Simulation summary

Crystal	Space group	Case	experimental value	Theory	Remark	Result
Fe5Pt2Ni3 intermetallic	P2/m, #10	at a pressure of 8 GPa	-	r²SCAN	-	mean density of states in a window of roughly ±0.2 eV centred on EF 0.557 states/eV per atom; spin polarisation of the electronic states near the Fermi level -49.36 %; maximum atom-resolved spin moment 2.946 μB
rock-salt indium nitride	-	starting from the halite prototype	InN (P63mc): volume 15.39 Å³/atom (diffraction)	LDA	-	volume per atom 12 A^3/atom
Cu2ZnSnS4	P4mm	-	Cu2ZnSnS4 (tetragonal, I-4): density 4.49 g/cm³ (directly measured density)	rev-vdW-DF2	-	ρ_calc 4.420 g/cm^3; nearest-neighbor distance averaged over all atoms 2.392 Å; lattice parameter a 4.658 Å; lattice constant c 7.610 Å; mean radius of the first coordination shell around the sulfur site 2.357 Å
CuIn2SnO6 (copper indium tin oxide)	P-6m2, #187	biaxially strained by -1% in the (0001) plane	-	r²SCAN	-	theoretical band gap Eg 0.0 eV
TaWMo2Se8 (tantalum tungsten molybdenum selenide)	Pmm2, #25	biaxially strained by +1.5% in the (010) plane	-	r²SCAN+D3(BJ)	-	longest W–X distance (X = first-shell neighbor) 2.551 Å; strain perpendicular to the (010) plane -0.585 %
TiTaRuCo intermetallic	F-43m, #216	at a pressure of 2 GPa	-	optB86b-vdW	-	theoretical band gap Eg 0.0 eV
ScNa3F2Cl4	I4/mmm, #139	-	-	GGA-PBE	-	volume per atom 31 A^3/atom
rhombohedral cadmium metastannate	-	under uniaxial strain of +0.8% in the [0001] direction	-	GGA-PBEsol	-	CBM effective mass 0.16 m₀
CoRu intermetallic	P3m1, #156	-	-	GGA-PBEsol	-	magnetic moment per atom 0.5 μB per atom
ZrPtGe	P-43m	-	-	GGA-PBE	doubtful: it includes the strain energy of another functional's geometry	relative energy E_rel (reference: F-43m ordering) 413.7 meV per atom
Ge2ZrTiO6	I4mm, #107	-	-	GGA-PBEsol	doubtful	lattice constant c 9.107 Å
TaMoCo4 intermetallic	F-43m, #216	-	-	LDA	-	mean density of states in a window of roughly ±0.2 eV centred on EF 1.729 states/eV per atom
PrAlSn intermetallic	I41md, #109	-	-	rSCAN	-	mean density of states in a window of roughly ±0.2 eV centred on EF 1.086 states/eV per atom; spin polarisation of the electronic states near the Fermi level 70.40 %; maximum atom-resolved spin moment 2.138 μB
MoSiC2	P3m1	-	-	LDA	doubtful: it includes the strain energy of another functional's geometry	E_f 0.3 eV per atom
HgZn5S3Te3	P3m1, #156	-	-	B3LYP	-	theoretical smallest valence-to-conduction band gap at the same k-point 1.280 eV
NbWS3Se	P3m1	-2.4% biaxial strain in the (0001) plane, other dimensions held	-	PBE+D3(BJ)	-	mean density of states in a window of roughly ±0.2 eV centred on EF 0.433 states/eV per atom
Cd2SeTe	P-4m2	-0.8% biaxial strain in the (001) plane	-	HSE06@PBE	-	theoretical smallest valence-to-conduction band gap at the same k-point 1.199 eV
BaAg2SnS4 (barium silver tin sulfide)	I222, #23	-	band gap 1.88 eV (orthorhombic, single crystal)	HSE	-	theoretical band gap Eg 1.1 eV
GaAl2As3 (gallium aluminum arsenide)	P3m1, #156	biaxially strained by +2% in the (11-20) plane	-	PET-OMAD-S (machine-learned potential)	-	volume per atom 24 A^3/atom
EuCdSTe	R3m	-	-	PET-OMat-S (machine-learned potential)	-	C11 44.14 GPa; C12 54.19 GPa; C13 30.22 GPa; C33 60.17 GPa; C44 -3.46 GPa
zinc selenide (ZnSe)	-	biaxially strained by +3% in the (111) plane	-	GGA-PBE	-	strain energy 14.21 meV per atom; mean in-plane stress σ∥ (positive = tensile) 3.188 GPa
Ga2TeSe	P-6m2, #187	at a pressure of 2 GPa	GaTe0.5Se0.5 (alloy, monoclinic, C2/m): band gap 1.8 eV (nanostructure, photoluminescence)	GW (G0W0@PBE)	doubtful: the step to a band edge, which was taken from another method's bands, may not hold here	theoretical band gap Eg 0.7 eV
Ag2GaAlS4 (silver gallium aluminum sulfide)	I-4, #82	-	-	r²SCANh+D4	-	theoretical band gap Eg 2.6 eV
Ga3AlN4 (gallium aluminum nitride)	P3m1, #156	-	-	PET-OMAD-S (machine-learned potential)	-	volume per atom 11 A^3/atom